Calculated properties

tongbaite (Cr3C2) by PBE0 -> ΔEf 0.3 eV atom⁻¹; vs measured: formation enthalpy = -87.8 kJ/mol (orthorhombic, 298 K)
alpha-TeO2 (P4_12_12) by HSE06+D3 -> high-frequency dielectric constant 4.84; vs measured: electronic permittivity = 5.38 (alpha, tetragonal paratellurite, single crystal, along c, 300 K, FT-IR reflectance)
wurtzite-stannite Cu2CdSiS4, on the r2SCAN structure by r2SCAN with independent particles and HSE06's gap, where absorption reaches 1 per μm -> computed optical gap 2.51 eV; vs measured: band gap = 2.45 eV (wurtz-stannite, 300 K, indirect)
BaCrO4 (Pnma) by vdW-DF2 -> ΔEf -2.8 eV atom⁻¹; vs measured: formation enthalpy = -1446 kJ/mol
AgBiP2Se6 (R-3) by r2SCAN+rVV10 -> a-axis lattice constant 6.665 angstrom, lattice parameter c 40.044 angstrom; vs measured: a = 6.652, c = 39.615 Å (293 K, diffraction)
In4(P2S6)3 (P21/c) by r2SCAN+rVV10 -> a-axis lattice constant 6.854 angstrom, unit cell dimension b 10.537 angstrom, lattice parameter c 18.248 angstrom, unit cell parameter beta 107.34 °
CoNb2O6 (Pbcn) by PBE+D3 (remark: D3 may have made this false) -> a-axis lattice constant 14.122 angstrom, unit cell dimension b 5.739 angstrom, lattice parameter c 5.036 angstrom; vs measured: a = 14.134, b = 5.702, c = 5.038 Å (orthorhombic columbite, 2.5 K, Pbcn setting, diffraction, on the paper's own axes)
Pt2Al3 (P-3m1) by RPBE -> ΔEf -1.0 eV atom⁻¹; vs measured: formation enthalpy = -475 kJ/mol, or -0.9846 eV/atom (quoted from the de Boer and Pretorius compilations)
cubic AlAs, on the r2SCAN structure by r2SCAN with independent particles and HSE06's gap, at long wavelengths -> optical index n 2.84, linear birefringence 0.000; vs measured: refractive index = 3.1 (zincblende, 300 K)
SrB6 (Pm-3m) by revTPSS -> mean atomic volume 10 Å3/atom
wurtzite BeO by PBE0 (remark: the highest polar mode's) -> TO phonon frequency at Γ 741 cm-1; vs measured: zone-centre TO phonon = 702 cm⁻¹ (infrared Lorentz oscillator parameter)
InBr (Cmcm) by r2SCAN+D3 -> mean atomic volume 31 Å3/atom; vs measured: volume = 32.67 Å³/atom (diffraction)
L21 Co2FeGa by GGA-PBEsol -> net magnetic moment μ 1.2 μB/atom; vs measured: saturation moment per atom = 1.292 μB
CdI2-type ZrSe2 by optB86b-vdW -> a-axis lattice constant 3.762 angstrom, lattice parameter c 6.156 angstrom; vs measured: a = 3.79, c = 6.18 Å (CdI2 type)
K2AgIn3Se6 (C2/c) by BLYP -> a-axis lattice constant 12.217 angstrom, unit cell dimension b 12.189 angstrom, lattice parameter c 22.166 angstrom, unit cell parameter beta 98.37 °
UN (Fm-3m) by rev-vdW-DF2 -> a-axis lattice constant 4.848 angstrom; vs measured: a = 4.889 Å (face-centred cubic)